| Compound | Space group | Case | Method | Remark | Result | experiment |
|---|---|---|---|---|---|---|
| SrIn2SnO6 | R-3 | biaxial ε∥ = +0.5%, (0001) plane | DFT-HSE06 | - | theoretical smallest direct gap 3.926 eV; energy relative to the unstrained cell 0.647 meV/atom; mean in-plane stress, positive in tension 1.529 GPa | - |
| As4Se2S3 | C2/c | -3.6% uniaxial strain along [100] | PBEsol+D3 | - | electron effective mass 0.57 m_e | - |
| Ba3AsClBr2 | P4/mmm | in the Sr3AsClBr2 lattice | DFT-r2SCAN | - | mean distance to the nearest neighbour 3.085 Å; mean distance from the Ba site to its 6 nearest neighbours 3.103 Å | - |
| Ir5Al | P4/mmm | - | DFT-HSE06 | - | lowest optical phonon at the zone centre (negative if imaginary) 77.16 cm⁻¹ | - |
| Ba4CuPdSi6 | Fmm2 | - | SevenNet-0 (machine-learned potential) | - | lowest optical phonon at the zone centre (negative if imaginary) 43.23 cm⁻¹ | - |
| Sc5SnSe4 | I4/m | - | WC | doubtful: it includes the strain energy of another functional's geometry | formation energy -1.51 eV/atom | - |
| FeCo6Ga3 | P21/m | - | DFT-HSE06 | - | density of states within about 0.4 eV of the Fermi level 0.285 states/eV per atom; spin polarisation near the Fermi level -15.59 %; largest spin moment on one atom 3.260 μB | - |
| Ca2HfBiO6 | R3 | uniaxial [1-100] strain of +3% | MS0 | - | density of states within about 0.2 eV of the Fermi level 0.360 states/eV per atom | - |
| MgSnF6 | R-3 | at 10 GPa | DFT-r2SCAN | - | volume 10.9 Å³/atom | - |
| ScGa2AlN4 | Pm | pressure: 6 GPa | DFT-r2SCAN | doubtful | hole mass (harmonic mean over directions) 1.124 m_e | - |
| In4N3P | Cm | - | DFT-HSE06 | doubtful: it includes the strain energy of another functional's geometry | energy relative to the Pm order -0.503 meV/atom | - |
| Zn4SSe3 | Amm2 | uniaxial [010] strain of -0.5% | Stillinger-Weber (force field) | - | energy relative to the unstrained cell 0.151 meV/atom; uniaxial stress, positive in tension -0.475 GPa | - |
| Mn2MoN | R3m | - | DFT-PBEsol | - | formation energy -0.20 eV/atom | - |
| Co3Pd2 | R-3m | spins ferromagnetic | DFT-r2SCAN | - | magnetic moment 1.27 μB/atom | - |
| Sr2AuSn | Amm2 | - | MACE-MPA-0 (machine-learned potential) | doubtful: it relaxed to a cell whose proportions differ from the given one's by over 8% | bulk modulus 30 GPa | - |
| CaYZn2Ga4 | Amm2 | - | PET-MAD-S 1.6 (machine-learned potential) | - | formation energy -0.50 eV/atom | - |
| Nb4Al | Fmmm | - | DFT (LDA) | - | density of states within about 0.2 eV of the Fermi level 0.981 states/eV per atom | - |
| Ti5Al2C3 MAX phase | - | biaxial ε∥ = -1%, (11-20) plane | DFT-r2SCAN | - | density of states within about 0.2 eV of the Fermi level 0.311 states/eV per atom; energy relative to the unstrained cell 3.044 meV/atom; mean in-plane stress, positive in tension -3.793 GPa | - |
| SrAlGeH | P3m1 | biaxial ε∥ = +1%, (10-10) plane | DFT-r2SCAN | doubtful: the cell may not be fully relaxed | shortest distance from H to its first shell of neighbours 1.731 Å; longest distance from H to its first shell of neighbours 1.731 Å | - |
| Mn2FeSi | F-43m | - | HSEsol | doubtful | density of states within about 0.2 eV of the Fermi level 0.150 states/eV per atom; spin polarisation near the Fermi level 88.26 %; largest spin moment on one atom 3.500 μB | - |
| MoWPt4Si6 | Pm | biaxial ε∥ = -1%, (001) plane | DFT-PBEsol | - | volume 14.4 Å³/atom | - |
| Cr2RhPt | Cmmm | in the V2RhPt lattice | DFT-PBEsol | - | density of states within about 0.2 eV of the Fermi level 1.189 states/eV per atom; mean Fermi velocity 3.059 10⁵ m/s; spin polarisation near the Fermi level 34.80 %; shear modulus (Hill average) 145.9 GPa; Young's modulus (Hill average) 356.3 GPa; largest spin moment on one atom 0.510 μB | - |
| Cu4NiSi2S7 | C2 | - | DFT-PBEsol | - | volume 17.0 Å³/atom | volume = 17.69 Å³/atom (diffraction) |
| spinel ZnGa2O4 | Fd-3m | biaxial ε∥ = +1.5%, (001) plane | GFN1-xTB (tight binding) | - | energy relative to the unstrained cell 1.554 meV/atom; mean in-plane stress, positive in tension 1.384 GPa | - |